First-principles data

At the r2SCAN+rVV10 with independent particles and HSE06's gap, where absorption reaches 1 per μm level, antifluorite K2S (remark: by direct transitions alone, 0.21 eV above the indirect gap) shows a photon energy at which the absorption coefficient reaches 1 μm⁻¹ of 3.57 eV. According to r2SCAN meta-GGA, LiGe2 (Cmcm) has a total magnetic moment per atom of 0.00 μB per atom. According to r2SCAN meta-GGA, Na2NbSbO6 (P21/c) has a total magnetic moment per atom of 0.00 μB per atom. At the harmonic phonons (r2SCAN, with PBEsol+U's Born charges) level, α-FeO(OH) shows a lowest Γ-point optical phonon frequency (r2SCAN, negative if imaginary) of 88 cm-1, a max. phonon frequency at q = 0 (r2SCAN, without NAC) of 3449 cm-1, a lowest cell-doubling phonon frequency (r2SCAN, negative if imaginary) of 59 cm-1, a wavenumber of the largest imaginary mode at the r²SCAN level (written as negative, 0 if absent) of 0 cm-1, an ω_max (r2SCAN) of 3535 cm-1 and an avg. phonon freq. (DFT, r2SCAN) of 693 cm-1. When it is measured, the highest zone-centre phonon is 3130 cm⁻¹ (powder, infrared). According to r2SCAN+rVV10, RaTeI (P4bm, tetragonal) has a calculated Kane energy at the minimum direct band gap of 0.12 eV. According to r2SCAN meta-GGA, Li6BeO4 (P-4m2, tetragonal) has a total magnetic moment per atom of 0.00 μB per atom. At the r2SCAN meta-GGA level, LaAcF6 (Fm-3m) shows a total magnetic moment per atom of 0.00 μB per atom. According to r2SCAN meta-GGA, CaMg5SbAs3 (P3m1, trigonal) (remark: or more) has a largest principal effective mass of holes of 50 m_e. At the optB86b-vdW level, GeTe (Pmn21, orthorhombic) shows a mass density of 6.10 g/cm3. When GeTe (R3m) is measured, the density is 6.14 g/cm³. According to r2SCAN meta-GGA, antiperovskite SrPt3P has a ΔH_f of -0.94 eV/atom. At the r2SCAN meta-GGA level, Th3Cd2C (P4132) shows a transport spin polarization (negative if minority spins dominate) of 0.0 %, a smallest principal value of the plasma frequency tensor of 1.36 eV, a ħω_p (largest principal component) of 1.36 eV, a resistivity × mean free path (ρλ) of 49.9 10⁻¹⁶ Ω m², a ρ × λ (best axis) of 49.9 10⁻¹⁶ Ω m² and a ρ_0λ along the worst transport axis of 49.9 10⁻¹⁶ Ω m². At the HSE06 hybrid DFT level, CsSnCl3 (Cmcm, orthorhombic) shows a calculated direct band gap of 3.19 eV. As measured, CsSnCl3 (cubic perovskite, Pm-3m) has a band gap of 2.83 eV (powder, 300 K, UV-visible diffuse reflectance).